Simulation summary

Pd (space group Fm-3m), (111) surface, 8.9 Å film by PBEsol -> work function 5.45 eV; vs observed: work function 5.55 eV ((111) face)
Al4CuCo2Ru (space group I4/mmm, tetragonal), (1 0 0) facet, t_film = 5.9 Å by PBEsol -> work function 4.83 eV
ZrV2B2 (space group I4/mmm), (100) surface, 6.8 Å film by mBEEF -> work function 4.18 eV
Cu8Sb (space group I4/mmm), (100) surface, 7.8 Å film by HSE06 (remark: doubtful) -> work function 4.22 eV
BaAl2Si2 (space group I4/mmm), (101) surface, 4.0 Å film by LDA (remark: doubtful) -> work function 4.49 eV
CuZr6Te2 (space group P-62m, hexagonal), (10-10) facet, t_film = 13.1 Å by optB88-vdW -> work function 3.82 eV
Au8Ir (space group I4/mmm, tetragonal), (1 1 0) facet, t_film = 6.1 Å by PBEsol -> work function 5.26 eV
Ta5Mn4Fe (space group P4/mmm), (110) surface, 8.6 Å film by HSE06 (remark: doubtful) -> work function 4.63 eV
AlNiGe (space group F-43m, cubic), (1 1 0) facet, t_film = 5.9 Å by HSEsol -> work function 4.69 eV
Zn2Mg2BaGe2 (space group R-3m, rhombohedral), (11-20) facet, t_film = 11.2 Å by r²SCAN -> work function 3.33 eV
Bi4AuPd (space group P21/c, monoclinic), (0 0 1) facet, t_film = 10.2 Å by HSE06 -> work function 4.02 eV
Au2MnMg, film with its surfaces parallel to the (110) planes, approx. thickness 9 Å, Al instead of the outermost Mg by r²SCAN -> work function 4.53 eV
Co2RuGeSi2 (space group P4mm, tetragonal), (1 1 0) facet, t_film = 6.1 Å by PBEsol -> work function 4.87 eV
Mn3Sc2Ge (space group P63/mmc, hexagonal), (10-10) facet, t_film = 4.2 Å by HSE06 (remark: doubtful) -> work function 3.09 eV
Co2AsTe2 (space group P63/mmc, hexagonal), 2D form, 1-layer by LDA -> work function 4.80 eV
Rh2AgGa2 (space group P4/mbm), (100) surface, 14.2 Å film by optPBE-vdW -> work function 4.66 eV